We ran r²SCAN on BaScB2O6 (R-3) and found that its volume is 13.1 Å³ per atom. We ran WC on ordered LaAgAl0.5In0.5Ga2 (Pmm2, no. 25) and found that its volume is 21.0 Å³ per atom. When Ag3Cd2AsO6 (C2/m) is calculated with GGA-PBEsol, the volume is 13.9 Å³ per atom. When SnGe11Si2 (R3m, no. 160) (at 6 GPa) is calculated with MACE-MPA-0 (machine-learned potential), the volume is 22.0 Å³ per atom. We ran r²SCAN on WMoTl2SrO8 (R3m, no. 160) and found that its volume is 17.6 Å³ per atom. We ran GGA-PBEsol on the Ca-Au-Ag-Tl compound Ca3Au2AgTl3 (P-62m, no. 189) (+1.5% biaxial strain in the (0001) plane) and found that its volume is 24.1 Å³ per atom. We ran HSE on ScCsMo2O8 (P-3m1) and found that its volume is 20.4 Å³ per atom. When the Ag-Cu compound Ag9Cu (C2/m, no. 12) is calculated with r²SCAN, the volume is 16.8 Å³ per atom. We ran r²SCAN on the Au-In compound Au9In4 (P-43m, no. 215) (+1.5% biaxial strain in the (001) plane) and found that its volume is 19.1 Å³ per atom. Experimentally, unstrained Au9In4 (P-43m) has a volume of 18.34 Å³/atom (diffraction). We ran SevenNet-l3i5 (machine-learned potential) on the vanadium manganese antimonide V3Mn3Sb2 (R32, no. 155) and found that its volume is 14.5 Å³ per atom. When AgCu2Al3In (Amm2) is calculated with r²SCAN, the volume is 15.9 Å³ per atom. We ran GGA-PBEsol on AlLaP2O6 (R-3m, no. 166) (at 10 GPa) and found that its volume is 10.7 Å³ per atom. We ran GGA-PBEsol on CrB-type ScSi (Cmcm) (+3% biaxial strain in the (100) plane) and found that its volume is 18.3 Å³ per atom. When ordered PbS0.4Se0.4Te0.2 (C2/m, no. 12) is calculated with GGA-PBEsol, the volume is 28.2 Å³ per atom. We ran r²SCAN on ordered Sn3Al0.5Ga0.5N (Amm2, no. 38) and found that its volume is 20.5 Å³ per atom. We ran vdW-DF-cx on the barium calcium telluride Ba2CaTe3 (P-3m1, no. 164) and found that its volume is 38.6 Å³ per atom. We ran r²SCAN on the Pt-Ni-Cu-Al compound PtNiCuAl (Pmmm, no. 47) and found that its volume is 12.6 Å³ per atom. When the indium chromium nickel selenide InCr4NiSe8 (F-43m, no. 216) (+2.25% uniaxial strain along [001]) is calculated with MACE-MPA-0 (machine-learned potential), the volume is 21.4 Å³ per atom. When Cd2STe (R3m) is calculated with GGA-PBEsol, the volume is 29.4 Å³ per atom. We ran PET-OMat-S (machine-learned potential) on the platinum germanide PtGe (P6_3/mmc, no. 194) and found that its volume is 17.7 Å³ per atom. In experiments on PtGe (Pnma), the volume is 16.14 Å³/atom (diffraction). When Fe6CN2 (P-31m, no. 162) (at 20 GPa) is calculated with GGA-PBEsol, the volume is 8.4 Å³ per atom. We ran r²SCAN on ordered CuBTe0.25S0.25Se1.5 (P1, no. 1) and found that its volume is 17.1 Å³ per atom. When the strontium aluminum oxide Sr3Al2O6 (I4/mmm, no. 139) (-1.2% biaxial strain in the (100) plane) is calculated with r²SCAN, the volume is 12.8 Å³ per atom. We ran r²SCAN+SOC on Ti2NiPt (Pmm2) (at 2 GPa) and found that its volume is 14.3 Å³ per atom. We ran HSE on the Co-Ag-Al compound Co3AgAl4 (P4/mmm, no. 123) (at 1.5 GPa) and found that its volume is 12.3 Å³ per atom. We ran GGA-PBEsol on AgLiB2S4 (I-4, no. 82) and found that its volume is 15.2 Å³ per atom. When ordered Hf0.25Zr0.25Ti0.5PdCuZn (I-42m, no. 121) is calculated with GGA-PBEsol, the volume is 14.5 Å³ per atom. We ran HSE on Ga4BPAs4 (Imm2) (+1% biaxial strain in the (100) plane) and found that its volume is 20.6 Å³ per atom. When MgCu2ZnO4 (Pmm2) is calculated with rev-vdW-DF2, the volume is 11.0 Å³ per atom. We ran PET-OMat-S (machine-learned potential) on GaB2As3 (P6_3mc, no. 186) (-0.5% biaxial strain in the (0001) plane) and found that its volume is 16.7 Å³ per atom. We ran GGA-PBEsol on C7Si5 (Pm) and found that its volume is 9.3 Å³ per atom. We ran GGA-PBEsol on Na5HF4 (C2/m, no. 12) (-0.5% biaxial strain in the (010) plane) and found that its volume is 12.5 Å³ per atom.